Simulation summary

Q: What does HSE06@PBE give for a (110)-oriented cadmium tin phosphide chalcopyrite surface (6.3 Å slab)?
A: The CBM depth below vacuum is 4.57 eV.
Experimentally, CdSnP2 (chalcopyrite, I-42d) has an electron affinity of 4.41 eV.

Q: What does LDA give for a (100)-oriented Cd3Hg2Se5 surface (I-4m2, No. 119) (4.3 Å slab)?
A: The CBM depth below vacuum is 4.12 eV.

Task: estimate the revPBE+D3(BJ) result for a (100)-oriented monoclinic InGaO3 surface (12.9 Å slab).
Answer: CBM depth below vacuum 4.94 eV

Task: estimate the HSE06 result for a nanosheet of Pt4SeS7 (remark: doubtful).
Answer: CBM depth below vacuum 4.49 eV

Q: What does HSE06 give for the (0001) face of GeS2 (germanium disulfide) (P3221, No. 154) (9.2 Å slab)?
A: The CBM depth below vacuum is 4.96 eV.

Task: estimate the revTPSS result for the (110) face of InN (indium nitride) (F-43m, No. 216) (3.6 Å slab).
Answer: CBM depth below vacuum 4.22 eV
In experiments on InN (P63mc), the electron affinity is 5.7 eV.

Task: estimate the optB88-vdW result for a (010)-oriented Ga3AlAs2P2 surface (Cm, No. 8) (9.8 Å slab).
Answer: CBM depth below vacuum 4.43 eV

Task: estimate the LDA result for a nanosheet of 2H-tungsten disulfide (3-layer-thick film).
Answer: CBM depth below vacuum 4.26 eV
Experimentally, WS2 (R3m) has an electron affinity of 3.62 eV (film, 1 layer, inverse photoemission with UPS).

Task: estimate the PBE result for a (010)-oriented Sc2InAlN4 surface (C2/m, No. 12) (7.9 Å slab).
Answer: CBM depth below vacuum 3.35 eV

Q: What does PBEsol give for a (11-20)-oriented Be3ZnS2Se2 surface (R3m, No. 160) (3.6 Å slab)?
A: The CBM depth below vacuum is 2.81 eV.

Q: What does r2SCAN+D4 give for a nanosheet of In3GaTe2Se2 (Cm, No. 8) (2-layer-thick film) (remark: doubtful)?
A: The CBM depth below vacuum is 4.39 eV.

Task: estimate the PBE result for a (11-20)-oriented In2PSb surface (P3m1, No. 156) (8.7 Å slab).
Answer: CBM depth below vacuum 3.83 eV

Q: What does PBEsol give for a (010) thin film of SnGeO4 (thickness t ≈ 7 Å (ordered-cell indices))?
A: The CBM depth below vacuum is 6.39 eV.

Q: What does optB86b-vdW give for a nanosheet of Bi2Te3 (bismuth telluride)?
A: The CBM depth below vacuum is 4.67 eV.

Task: estimate the HSEsol result for a (11-20)-oriented SiGe surface (P-3m1, No. 164) (7.9-Å-thick slab passivated with hydrogen).
Answer: CBM depth below vacuum 3.15 eV

Q: What does HSE06 give for the (110) face of Si (silicon) (5.8-Å-thick slab passivated with hydrogen)?
A: The CBM depth below vacuum is 3.10 eV.